PET-OMAD-S (machine-learned potential) run on CdCu2GeSe2S2 (space group Fmm2, #42), 1/1 superlattice finished: V/N = 20.9 Å³ per atom
DFT (PBEsol) run on LiIr2Sn2 (space group Pmmn) finished: V/N = 17.9 Å³ per atom
PET-OMAD-S (machine-learned potential) run on Al4IrCu (space group P4/mmm, #123), 1/1 superlattice finished: V/N = 16.3 Å³ per atom
PET-OMat-S (machine-learned potential) run on MnCoPt2 (space group P4/mmm) (remark: not the ground state) finished: V/N = 13.8 Å³ per atom
SevenNet-l3i5 (machine-learned potential) run on RuFeP2 (space group Imm2, #44) (remark: doubtful: it relaxed to a cell whose proportions differ from the given one's by over 8%) finished: V/N = 12.3 Å³ per atom
DFT (PBEsol) run on bismuth indate (space group P6_3/mmc, #194) finished: V/N = 15.2 Å³ per atom; vs measured: BiInO3 (Pna21): volume 13.99 Å³/atom (diffraction)
DFT (PBEsol) run on ZrSnSe2S2 (space group C2), 1 + 1 superlattice finished: V/N = 29.2 Å³ per atom
DFT (PBEsol) run on Ta2GdLaO8 (space group P2, #3), 1/1 superlattice finished: V/N = 13.0 Å³ per atom